wurtzite magnesium telluride [No. 186], -1% (0001) biaxial strain
functional: PBE0@PBE
calculated energy band gap: 3.84 eV
experiment: unstrained MgTe (β, wurtzite, P63mc): band gap = 3.49 eV (direct)

CdAg6Li [No. 123]
functional: PBEsol
calculated energy band gap: 0.00 eV

ZnPdBe4 [No. 216], lattice parameters set to Be4CuZn values
functional: PBEsol
calculated energy band gap: 0.00 eV

LiNbS3 [P4mm]
functional: PBE
remark: doubtful: it relaxed to a cell whose proportions differ from the given one's by over 8%
calculated energy band gap: 0.00 eV

TaNbO5 [Cmcm]
functional: PBEsol
calculated energy band gap: 1.31 eV

GeSi7C8 [R3m], +1.6% biaxial strain in the (0001) plane, other dimensions held
functional: GFN1-xTB (tight binding)
calculated energy band gap: 2.12 eV

zinc-blende CdTe [F-43m]
functional: PW91
calculated energy band gap: 0.59 eV
experiment: band gap = 1.5 eV (zinc blende)

WLi3F6 [No. 225]
functional: PBEsol
calculated energy band gap: 0.00 eV

CsGeI2Br [Pmmm], +1.6% biaxial strain in the (001) plane, other dimensions held
functional: PBE
calculated energy band gap: 1.43 eV

cubic RbPbI3 [Pm-3m]
functional: HSE06
calculated energy band gap: 1.86 eV

PtSn3S7Se [No. 160], [0001] axis strained uniaxially by -0.5%
functional: PBE
calculated energy band gap: 0.76 eV

ZnSn2CaS4 [No. 99]
functional: rev-vdW-DF2
calculated energy band gap: 0.00 eV

ordered Cd0.5Zn0.5Se [No. 160]
functional: HSE06@PBE
calculated energy band gap: 1.60 eV
experiment: Cd0.5Zn0.5Se (alloy, F-43m): band gap = 2.1 eV (experimental value quoted from Adachi's 2009 compilation)

ordered W0.5Mo0.5S1.5Se0.5 [No. 156], -1% (0001) biaxial strain
functional: GLLB-SC
calculated energy band gap: 1.19 eV

WC-type zirconium monotelluride, -0.75% (0001) biaxial strain
functional: PBE
calculated energy band gap: 0.00 eV

ordered Ge0.25Si0.75O2 [No. 10], [100] axis strained uniaxially by -3.6%
functional: PBE0
calculated energy band gap: 6.40 eV

CoCdF4 [No. 65], NM calculation
functional: rSCAN
calculated energy band gap: 0.00 eV

PbGe9 [No. 8]
functional: r2SCAN
calculated energy band gap: 0.00 eV

Bi2STe2 [R3m], at 1.5 GPa
functional: RPBE+D3
calculated energy band gap: 0.56 eV
experiment: Bi2STe2 (R-3m) at ambient pressure: band gap = 0.22 eV (polycrystal, from the Seebeck coefficient against temperature)

hafnium dioxide [No. 137]
functional: PW91
calculated energy band gap: 4.67 eV
experiment: HfO2 (phase not stated): band gap = 5.8 eV (approximate)

CoCaSi2O6 [No. 15], spin-polarized, FM
functional: PBEsol
remark: doubtful
calculated energy band gap: 0.00 eV

ordered Hf0.75Ti0.25O2 [No. 10]
functional: PBE
calculated energy band gap: 2.29 eV

bismuth tantalate [No. 65]
functional: r2SCAN
calculated energy band gap: 2.08 eV
experiment: BiTaO4 (P-1): band gap = 3.06 eV (powder, UV-vis diffuse reflectance)

ordered Hf0.5Zr0.5O2 [No. 11]
functional: mBJ
calculated energy band gap: 5.37 eV